Formula & Space group & System & Theory & V/N [A^3/atom] & lab value \\
\hline
C15 TaV$_2$ & - & -1% uniaxial strain along [110] & HISS & 14.6 & unstrained TaV2 (Fd-3m): volume = 15.29 Å³/atom (diffraction) \\
NbWRuC$_3$ & Cm & - & r2SCAN & 10.5 & - \\
TaMo$_6$ & R$\bar{3}$m & +2% biaxial strain in the (0001) plane & MACE-MPA-0 (machine-learned potential) & 16.3 & - \\
Y2AlInO6 & Cm & - & MACE-MPA-0 (machine-learned potential) & 13.2 & - \\
half-Heusler TiIrSb & F$\bar{4}$3m & +1.2% uniaxial strain along [110] & PBEsol & 19.1 & - \\
SrCaRh$_4$Sn$_4$ & Cmmm & +1.5% uniaxial strain along [001] & PET-OMAD-S (machine-learned potential) & 21.7 & - \\
NaAg$_5$Po$_2$F$_2$ & I4/mmm & - & PBEsol & 19.7 & - \\
In$_5$P$_3$Sb$_2$ & R3m & - & r2SCAN & 29.4 & - \\
InGa$_2$As$_3$ & C222 & - & PBEsol & 24.4 & - \\
Sn$_4$GeSi$_3$ & Cm & - & SG4 & 27.1 & - \\
Ru$_2$Rh & R32 & - & rMS-RPBEl & 13.5 & - \\
Ga3AlO6 & R-3 & - & HSE06 & 9.6 & - \\
Nb$_2$Pb & I4/mmm & - & r²SCAN+SOC & 19.8 & - \\
ZrFeRhGa & F$\bar{4}$3m & - & BLYP & 15.5 & - \\
In6P2AsSb3 & P3m1 & - & PBEsol & 30.3 & - \\
MgYAu$_2$ & Fm$\bar{3}$m & - & PBEsol & 20.0 & - \\